* monoclinic Mg2Zn2Se3Te [C2, #5]: r2SCAN V/N 26.0 Å³/atom
* L10 CoPt [P4/mmm, #123], biaxially strained by +4.5% in the (001) plane: OFR2 V/N 13.5 Å³/atom [experiment: unstrained CoPt (P4/mmm): volume 13.34 Å³/atom (diffraction)]
* rhombohedral Ba2ZnB2O6 [R-3m, #166]: WC V/N 12.3 Å³/atom [experiment: Ba2ZnB2O6 (Pca21): volume 15.12 Å³/atom (diffraction)]
* monoclinic Ge10SiC [Cm, #8]: HSE06 V/N 20.6 Å³/atom
* orthorhombic InGaNAs [Pmm2, #25]: MACE-MPA-0 (machine-learned potential) (remark: doubtful: it relaxed to a cell whose proportions differ from the given one's by over 8%) V/N 19.2 Å³/atom
* tetragonal Ti2Nb3Ru5 [P4/mmm, #123], 5 GPa: HSE06 V/N 14.7 Å³/atom
* orthorhombic Mn3Sn2 [Pnma, #62], biaxially strained by -0.75% in the (001) plane: HSE06 (remark: doubtful) V/N 20.6 Å³/atom
* monoclinic Ga3BN3Sb [Cm, #8], 9 GPa: PBEsol V/N 12.6 Å³/atom
* monoclinic Ru4Cu3Al3 [Cm, #8], biaxially strained by -0.8% in the (001) plane: PBEsol V/N 12.9 Å³/atom
* rhombohedral RuNi2Si4 [R-3m, #166]: GFN1-xTB (tight binding) V/N 15.3 Å³/atom
* orthorhombic SrSnSe2 [Pmc21, #26]: MACE-MPA-0 (machine-learned potential) V/N 30.2 Å³/atom
* monoclinic Ga2AlP3 [Cm, #8]: r2SCAN V/N 20.3 Å³/atom
* tetragonal Ta8Pt [I4/mmm, #139]: r2SCAN V/N 17.7 Å³/atom
* TaNbNi2Si2 [Pmn21], at 12 GPa: HSE06 V/N 12.6 Å³/atom
* Ta2W4Mo [R-3m]: PBEsol V/N 16.1 Å³/atom
* Ca2AlNbO6 [C2/m]: SevenNet-0 (machine-learned potential) V/N 11.5 Å³/atom
* trigonal In4Pb [P-3m1, #164]: TM V/N 26.1 Å³/atom
* orthorhombic Sr3SnTe4 [Pmm2, #25], ε_[001] = +1%, uniaxial: HSE06 V/N 36.8 Å³/atom
* YbAsO4 [I41/amd], -3% uniaxial strain along [001]: HSE06 V/N 12.4 Å³/atom [experiment: unstrained YbAsO4 (I41/amd): volume 12.64 Å³/atom (293 K, diffraction)]
* tetragonal NiPd5Si3 [I-4m2, #119], ε_[100] = -0.5%, uniaxial: HSEsol V/N 14.3 Å³/atom
* cubic K2TaBr6 [Fm-3m, #225]: MACE-MPA-0 (machine-learned potential) V/N 34.3 Å³/atom
* cubic MgZnCo4S8 [F-43m, #216], biaxially strained by -1% in the (111) plane: CHGNet 0.3.0 (machine-learned potential) V/N 16.2 Å³/atom
* monoclinic C8H6Se2 [P21/c, #14], 3 GPa: HSE06+D3 V/N 10.5 Å³/atom
* 1T-TiTe2 [P-3m1], -2% biaxial strain in the (11-20) plane: optB88-vdW V/N 27.6 Å³/atom [experiment: unstrained TiTe2 (P-3m1): volume 26.76 Å³/atom (diffraction)]